[PET-OMAD-S+D3(BJ) (machine-learned potential)] AlInSbBi [Pmm2], -2.4% (010) biaxial strain, out-of-plane dimension fixed: softest optical mode frequency at q = 0 (negative if unstable) = 23.88 cm⁻¹
[DFT (PBEsol)] Cu2ZnSnS4 [I-4]: softest optical mode frequency at q = 0 (negative if unstable) = 77.01 cm⁻¹, mean phonon thermal conductivity κ_ph at a temperature of 300 K = 12.47 W m⁻¹ K⁻¹, 300 K lattice thermal conductivity (LTC) transverse to the c axis = 12.48 W m⁻¹ K⁻¹, phonon thermal conductivity along the c-axis at room temperature = 12.45 W m⁻¹ K⁻¹, isotropic average of the lattice thermal conductivity tensor at room temperature in the absence of isotopic disorder = 12.72 W m⁻¹ K⁻¹; vs lab value: thermal conductivity = 4.72 W/(m K) (300 K), thermal conductivity = 5.1 W/(m K) (single crystal, 295 K, 3-omega method)
[DFT (r2SCAN)] CdZn6O7 [R3m]: softest optical mode frequency at q = 0 (negative if unstable) = 29.49 cm⁻¹, mean phonon thermal conductivity κ_ph at a temperature of 300 K = 15.12 W m⁻¹ K⁻¹, 300 K lattice thermal conductivity (LTC) transverse to the c axis = 18.57 W m⁻¹ K⁻¹, phonon thermal conductivity along the c-axis at room temperature = 8.215 W m⁻¹ K⁻¹, isotropic average of the lattice thermal conductivity tensor at room temperature in the absence of isotopic disorder = 16.20 W m⁻¹ K⁻¹
[hybrid DFT (HSE06)] W-Mn-Ga compound WMn2Ga [Fm-3m]: softest optical mode frequency at q = 0 (negative if unstable) = 148.6 cm⁻¹
[DFT (PBEsol)] MoGeSi [C2/m]: softest optical mode frequency at q = 0 (negative if unstable) = 166.9 cm⁻¹, λ_ep = 0.097, electronic mean free path ℓ at room temperature = 28.60 nm
[DFT (r2SCAN)] indium gallium phosphide In2GaP3 [Cmc21]: softest optical mode frequency at q = 0 (negative if unstable) = 51.54 cm⁻¹, mean phonon thermal conductivity κ_ph at a temperature of 300 K = 35.61 W m⁻¹ K⁻¹, isotropic average of the lattice thermal conductivity tensor at room temperature in the absence of isotopic disorder = 36.25 W m⁻¹ K⁻¹
[MACE-MPA-0 (machine-learned potential)] AlInGa2S4Se2 [P1]: softest optical mode frequency at q = 0 (negative if unstable) = 30.44 cm⁻¹
[DFT (r2SCAN)] stannite Cu2HgSiTe4 [I-42m], +0.8% uniaxial strain along [100]: softest optical mode frequency at q = 0 (negative if unstable) = 36.00 cm⁻¹